Computed values

formula & symmetry & case & theory & calculated energy gap [eV] & experimental value \\
\hline
Be4Te3Se & Amm2 & - & HSE06 & 2.58 & - \\
K₂InLiTeSe & I2₁2₁2₁, no. 24 & in the unit cell of K₂NaLiTeSe & r2SCAN & 0.00 & - \\
YVO4 & P2/c & on the lattice of InVO4 & r2SCANh & 3.33 & unstrained YVO4 (I41/amd): band gap 3.78 eV (optical absorption) \\
MgHg₂WN₄ & I-42m, no. 121 & - & PBEsol & 0.28 & - \\
Nb₃CuAg & I4mm, no. 107 & - & HSE06 & 0.00 & - \\
InAlN2 & R3m & +1.6% biaxial strain in the (10-10) plane, other dimensions held & DD-RSH-CAM & 1.82 & Al0.5In0.5N (alloy, wurtzite, P63mc): optical gap 2.56 eV (film, sputtered on sapphire, degenerate n-type 10^20-10^21 cm-3, Burstein-Moss shifted) \\
black P & - & [100], [001] shear strain component = +4.5% & LDA & 0.00 & unstrained P (black phosphorus, Cmce): band gap 0.3 eV (bulk) \\
Pb6CdSe7 & I4/mmm & +1% biaxial strain in the (110) plane, other dimensions held & HSE06 & 1.02 & - \\
ZnLi₃ & I4/mmm, no. 139 & in the unit cell of ZnAl₃ & HSE12 & 0.00 & - \\
InAl₄As₂Sb₃ & Cm, no. 8 & uniaxially strained by -2% along [010] & CAM-B3LYP & 4.32 & - \\
wurtzite CdSe & P6₃mc, no. 186 & at a pressure of 6 GPa & HSE06@PBE & 1.63 & CdSe (wurtzite, P63mc) at ambient pressure: band gap 1.73 eV \\
Mg₂Zn₂SSe₃ & R3m, no. 160 & in the unit cell of Cd₂Zn₂SSe₃ & GW (G0W0 from HSE06) & 3.18 & - \\